When C₁₃H₆Cl₂N₃O₂ (P2₁/c) is calculated with r2SCAN+rVV10, the volume is 11.7 Å³ per atom. In the lab, C13H6Cl2N3O2 (P21/c) shows a volume of 12.42 Å³/atom (293 K, diffraction).

When In5GeS4 (I4/m) is calculated with DFT (PBEsol), the volume is 21.8 Å³ per atom.

When C₅Ta₂TiV₂ (R3m) is calculated with DFT (r2SCAN), the formation energy is -0.73 eV per atom.

When C₈O₄Se₂ (Pca2₁) is calculated with PBEsol+D3(BJ), the computed smallest direct gap is 1.387 eV.

We ran DFT (r2SCAN) on CaHf₃O₉Pb₂ (Cmmm) and found that its mean electron effective mass is 0.58 electron masses.

We ran vdW-DF-cx on WVS4 (Cm) (on the lattice of WMoS4) and found that its computed band gap is 0.00 eV.

When Mo₄NbNi (Cmmm) is calculated with hybrid DFT (HSE06), the elastic Debye temperature is 373.7 K.

When NaLi2IrH6 (P-3m1) is calculated with SevenNet-0 (machine-learned potential) (remark: without LO-TO splitting), the highest zone-center phonon frequency is 2163 cm⁻¹.

We ran optB88-vdW on SSn₃Te₂ (Cm) and found that its volume is 32.3 Å³ per atom.

We ran DFT (PBEsol) on Ba₂LaNbO₆ (C2/m) (-1.5% [010] uniaxial strain) and found that its energy relative to the unstrained cell is 1.676 meV/atom and its uniaxial stress, positive in tension is -2.137 GPa.

When GeI₆Pb₂ (R3̄m) is calculated with rVV10, the hole mass (harmonic mean over directions) is 0.787 m_e, the shear modulus (Hill average) is 8.18 GPa, the Young's modulus (Hill average) is 21.25 GPa, the elastic constant C11 is 31.41 GPa and the elastic constant C12 is 11.32 GPa.

When Cu₂In₂S₅Zn (P1) is calculated with DFT (r2SCAN), the volume is 20.9 Å³ per atom.

We ran DFT (PBEsol) on Rb2AuCuTe2 (C2/m) and found that its volume is 38.0 Å³ per atom.

We ran mBJ on Ca₄GeMg₄Si₃ (I4mm) (+0.5% (001) biaxial strain) and found that its computed band gap is 0.25 eV.

We ran GFN1-xTB (tight binding) on Ir₈Ni (I4/mmm) and found that its bulk modulus is 166 GPa.

When Co₄CuMnSn₂ (P4/mmm) is calculated with DFT (LDA), the net magnetic moment is 0.61 μB per atom.

When SiGe4 (R-3m) (-2% biaxial strain in the (11-20) plane) is calculated with MACE-MPA-0 (machine-learned potential), the volume is 22.1 Å³ per atom.

We ran v2-sregTM on Al₅IrNb₂ (C2/m) and found that its density of states within about 0.2 eV of the Fermi level is 0.550 states/eV per atom.

We ran SCAN+rVV10 on Hf₂La₂O₇ (C2/m) and found that its volume is 17.7 Å³ per atom.

We ran DFT (r2SCAN) on SeSnTe₄Zn₄ (I4/mmm) and found that its volume is 24.2 Å³ per atom.

We ran DFT (LDA) on Cl₄I₂K₂Te (I4/mmm) and found that its formation energy is -1.31 eV per atom.

When AuI₄Tl (C2/m) (under an applied pressure of 1 GPa) is calculated with DFT (LDA), the volume is 34.3 Å³ per atom.

When Ag2ZnSnS3Te (Cm) is calculated with WC (remark: doubtful: it includes the strain energy of another functional's geometry), the formation energy is -0.30 eV per atom.

When Ag₂As₂AuK₃ (C2/m) (+1.2% (001) biaxial strain) is calculated with hybrid DFT (HSE06), the computed smallest direct gap is 1.617 eV.